Calculated properties

crystal & symmetry & case & lab value & functional & remark & result \\
\hline
CuGaSnSe4 & I-4 & +2% biaxial strain in the (001) plane & unstrained CuGaSnSe4 (tetragonal): density = 5.42 g/cm³ (calculated from X-ray cell) & HSE06 hybrid DFT & - & unit cell dimension a 5.769 angstrom; unit cell dimension c 10.91 angstrom; ρ 5.195 g/cm³; mean nearest-neighbour (NN) spacing 2.457 angstrom; minimum first-shell coordination distance d$_{min}$ of Cu 2.476 angstrom; distance from copper to the furthest atom in its first coordination sphere 2.476 angstrom \\
CoCu$_{2}$Al$_{4}$ & R-3m & - & - & EAM (force field) & doubtful: it relaxed to a cell whose proportions differ from the given one's by over 8% & G$_{VRH}$ 35.61 GPa; Young's modulus (Voigt–Reuss–Hill average) 95.10 GPa; second-order elastic constant C$_{11}$ 151.7 GPa; second-order elastic constant C$_{12}$ 71.69 GPa; second-order elastic constant C$_{13}$ 63.92 GPa; second-order elastic constant C$_{33}$ 164.8 GPa \\
V$_{4}$W & I4/m & - & - & GAM & without LO-TO splitting & highest phonon wavenumber at q = 0 (without LO–TO splitting) 268 cm-1 \\
HfFe$_{2}$Al & Fm-3m & uniaxial [110] strain of +2%, laterally clamped & - & GGA-PBEsol & - & magnetic moment per atom 0.2 μB/atom \\
Ta$_{3}$Co$_{2}$Cu & P4/mmm & - & - & r2SCAN meta-GGA & - & ρ 14.17 g/cm³; mean nearest-neighbour (NN) spacing 2.664 angstrom; unit cell dimension a 2.777 angstrom; unit cell dimension c 11.01 angstrom; mean distance between the Ta site and its first-shell neighbors 2.823 angstrom \\
Sc$_{4}$Pt$_{3}$Zn & P4/mmm & +0.8% biaxial strain parallel to (001) & - & PET-OMat-S (machine-learned potential) & - & E$_{strain}$ 1.219 meV atom⁻¹; average in-plane normal stress (+ tensile, − compressive) 1.362 GPa \\
Ta$_{3}$WO$_{6}$ & R3 & - & - & HSE06 hybrid DFT & - & mean density of states in a window of roughly ±0.2 eV centred on E$_{F}$ 0.387 states/eV per atom \\
NbIr$_{2}$Ni & Cmcm & - & - & MACE-MPA-0 (machine-learned potential) & - & lowest zone-center optical phonon frequency (negative if imaginary) 85.42 cm-1 \\
MoCu$_{3}$Al$_{6}$ & P3m1 & - & - & SevenNet-0 (machine-learned potential) & - & enthalpy of formation -0.2 eV per atom \\
Pd$_{3}$Bi & I4/mmm & - & - & r2SCAN meta-GGA & - & second-order elastic constant C$_{13}$ 126.2 GPa; second-order elastic constant C$_{33}$ 172.4 GPa; second-order elastic constant C$_{44}$ 35.30 GPa; polycrystalline Poisson's ratio ν (Hill average) 0.406; isotropic aggregate V$_{P}$ 3.728 km s⁻¹; polycrystalline transverse sound velocity 1.481 km s⁻¹ \\
LiVOsSn & F-43m & - & - & optB88-vdW & - & calculated direct band gap 0.781 eV \\
AgAu3Bi4O8 & R-3m & - & - & r2SCAN meta-GGA & - & average electron effective mass 0.44 m0 \\
NbGa & Pnma & - & - & r2SCAN meta-GGA & - & enthalpy of formation -0.4 eV per atom \\
Y2Cu2In & P4/mbm & - & - & optB88-vdW & - & mean density of states in a window of roughly ±0.2 eV centred on E$_{F}$ 0.809 states/eV per atom \\
SrPdAl & P-62m & - & - & GGA-PBEsol & - & mean density of states in a window of roughly ±0.2 eV centred on E$_{F}$ 0.561 states/eV per atom; G$_{VRH}$ 24.48 GPa; Young's modulus (Voigt–Reuss–Hill average) 65.27 GPa; second-order elastic constant C$_{11}$ 84.18 GPa; second-order elastic constant C$_{12}$ 49.70 GPa; second-order elastic constant C$_{13}$ 53.99 GPa \\
layered lithium chromium oxide & R-3m & uniaxial [0001] strain of +1.6%, laterally clamped & unstrained LiCrO2 (R-3m): highest zone-centre phonon = 589 cm⁻¹ (powder, Raman scattering at ambient conditions) & MACE-MPA-0 (machine-learned potential) & not the ground state; without LO-TO splitting & highest phonon wavenumber at q = 0 (without LO–TO splitting) 505 cm-1 \\
BaMnAs$_{2}$ & I4/mmm & at p = 1.5 GPa & - & GAM & - & calculated VBM–CBM gap 0.0 eV \\
BaLa$_{2}$Ir & R-3m & keeping the BaLa$_{2}$Co lattice & - & r2SCAN meta-GGA & - & mean density of states in a window of roughly ±0.2 eV centred on E$_{F}$ 0.888 states/eV per atom; average Fermi velocity 3.346 10⁵ m/s \\
Ir$_{2}$SbAsS$_{2}$ & P2$_{1}$ & - & - & GGA-PBEsol & - & cell volume per atom 17 Å^3/atom \\
IrPtCu2Al2 & Fmm2 & - & - & TM & - & mean density of states in a window of roughly ±0.2 eV centred on E$_{F}$ 0.501 states/eV per atom \\
Zr$_{3}$VSe$_{8}$ & R-3m & - & - & rVV10+SOC & - & mean density of states in a window of roughly ±0.4 eV centred on E$_{F}$ 0.403 states/eV per atom; maximum site-projected spin moment 1.275 μ_B; highest atom-resolved orbital moment m$_{L}$ in absolute value 0.053 μ_B \\
NaLiSc2S4 & P3m1 & at 4 GPa & - & HSE06 hybrid DFT & - & calculated direct band gap 3.417 eV \\
fcc argon & Fm-3m & +1.6% biaxial strain parallel to (111) & unstrained Ar (solid, Fm-3m): band gap = 14.16 eV (4.2 K, exciton absorption series limit) & DSH & doubtful: the differences between the cells may be largely numerical noise or rounding & calculated VBM–CBM gap 14.8 eV \\
Sc3Cu4Si4 & Immm & - & - & GAM & - & mean density of states in a window of roughly ±0.4 eV centred on E$_{F}$ 0.259 states/eV per atom \\